| crystal | space group | system | method | remark | result | experiment |
|---|---|---|---|---|---|---|
| Pt2CoAl3 | P4/mmm | +1.5% uniaxial strain along [110], other dimensions held | DFT (LDA) | - | mean density of states in a window of roughly ±0.2 eV centred on EF 0.582 states/eV per atom | - |
| NaLiMgS2 | P3m1 | - | DFT-PBEsol | - | static dielectric constant κ 8.3 | - |
| Mg2SiSe4 | Fd-3m | - | DFT-r2SCAN | doubtful | static dielectric constant κ 13.4 | - |
| Ca4Ru | Pm-3m | - | DFT-PBEsol | - | lowest zone-center optical phonon frequency (negative if imaginary) 38.27 1/cm | - |
| AuAlS2 | Pccm | - | r²SCAN+D3(BJ) | - | electron effective mass m* 0.35 mₑ | - |
| TaNbW8Mo2 | P-1 | - | SevenNet-l3i5 (machine-learned potential) | - | bulk elastic modulus 289 GPa | - |
| TiPt2Se4Te2 | P-3m1 | +2% uniaxial strain along [11-20] | rVV10 | - | net magnetic moment μ 0.04 Bohr magnetons per atom | - |
| LaY2CuO6 | Pm | - | PBEsol+DMFT | - | calculated energy gap 1.34 eV | - |
| MgLaAlPb2 | P3m1 | - | DFT-r2SCAN | - | lowest zone-center optical phonon frequency (negative if imaginary) 52.68 1/cm | - |
| BaAg2Te2 | I4/mmm | - | DFT-PBEsol | - | second-order elastic constant C33 79.94 GPa; second-order elastic constant C44 11.49 GPa; νH 0.343; longitudinal wave speed cL in a polycrystal 3.091 km s⁻¹; polycrystalline transverse sound velocity 1.509 km s⁻¹; θD from elastic constants 166.6 K | - |
| 1T-TaSe2 | - | - | HSE06+D3(BJ) | - | mean atomic volume 20.2 Å³/atom | TaSe2 (P63/mmc): volume 21.58 Å³/atom (diffraction) |
| AuAlSnS4 | I-4 | on the lattice of AgAlSnS4 | DFT-HSE06 | - | calculated energy gap 1.93 eV | - |
| BaAu2P4 | I4/mmm | - | DFT-PBEsol | - | formation energy -0.42 eV atom⁻¹ | - |
| ordered CdS0.4Se0.6 | R3m | - | BLYP+D3 | - | formation energy -0.80 eV atom⁻¹ | - |
| Sr2IrAuC | P4/mmm | - | DFT-PBEsol | - | bulk elastic modulus 75 GPa | - |
| CaAgI5Br | P1 | - | DFT-HSE06 | - | bulk elastic modulus 12 GPa | - |
| K2PbGeBr6 | R3 | - | DFT-PBEsol | - | second-order elastic constant C13 18.75 GPa; second-order elastic constant C33 23.34 GPa; second-order elastic constant C44 10.71 GPa; νH 0.356; longitudinal wave speed cL in a polycrystal 2.809 km s⁻¹; polycrystalline transverse sound velocity 1.327 km s⁻¹ | - |
| Hf2ZnN | R-3m | - | DFT-HSE06 | - | θD from elastic constants 380.1 K | - |
| Nb3Fe3Ni3In2Ga | Imm2 | - | DFT-PBEsol | - | mean atomic volume 13.8 Å³/atom | - |
| ordered In0.5Al0.5P | P-4m2 | at 2 GPa | DFT-HSE06 | - | calculated energy gap 2.10 eV | In0.5Al0.5P (alloy, F-43m): smallest direct gap 2.61 eV (film, 6e+17 carriers per cm³, p-type cladding layer in laser structure, photoreflectance) |
| Y2SbO2 | I4/mmm | - | DFT (LDA) | - | formation energy -3.01 eV atom⁻¹ | - |
| Li3AsSe4 | P-43m | - | DFT-PBEsol | - | Voigt–Reuss–Hill shear modulus 9.10 GPa; isotropic Young's modulus in the Voigt–Reuss–Hill (VRH) scheme 24.52 GPa; second-order elastic constant C11 35.74 GPa; second-order elastic constant C12 22.15 GPa; second-order elastic constant C44 11.08 GPa; νH 0.347 | - |
| Sn2Si | P-3m1 | - | DFT-PBEsol | - | mean atomic volume 29.4 Å³/atom | - |
| ordered NiGa0.5Al0.5 | P4/mmm | - | DFT-r2SCAN | without LO-TO splitting | ω_max(Γ) 338 1/cm | - |
| Nb8Ag | I4/mmm | -1% biaxial strain in the (001) plane | MVS | - | mean density of states in a window of roughly ±0.2 eV centred on EF 0.925 states/eV per atom | - |
| MgZn4Te2Se3 | Cm | - | DFT-HSE06 | - | calculated Eg (direct) 2.213 eV | - |
| Y3Au3Ag3AlGa2 | Imm2 | - | PET-OMat-S (machine-learned potential) | - | formation energy -0.53 eV atom⁻¹ | - |
| CuAgCdSiTe4 | I-4 | - | r²SCAN+rVV10 | - | calculated energy gap 0.62 eV | - |
| Y2CoPtB | P4/mmm | -1.5% biaxial strain in the (110) plane | MACE-MPA-0 (machine-learned potential) | - | lowest zone-center optical phonon frequency (negative if imaginary) -53.32 1/cm | - |
| Fe2AlSi | P4/mmm | - | DFT-HSE06 | - | mean density of states in a window of roughly ±0.2 eV centred on EF 0.262 states/eV per atom; mean magnitude of the group velocity on the Fermi surface 6.258 10⁵ m/s; Voigt–Reuss–Hill shear modulus 160.0 GPa; isotropic Young's modulus in the Voigt–Reuss–Hill (VRH) scheme 392.5 GPa; second-order elastic constant C11 471.7 GPa; second-order elastic constant C12 127.1 GPa | - |
| GaAlB3N5 | R3m | at 10 GPa | DFT-r2SCAN | - | relative change in volume ΔV/V0 -3.356 % | - |
| Mg2Zn3Se3TeS | Cm | - | DFT-HSE06 | doubtful: it includes the strain energy of another functional's geometry | mixing enthalpy with respect to Cm Mg2Zn3Se3Te2 and Cm Mg2Zn3Se3S2 18.49 meV/atom | - |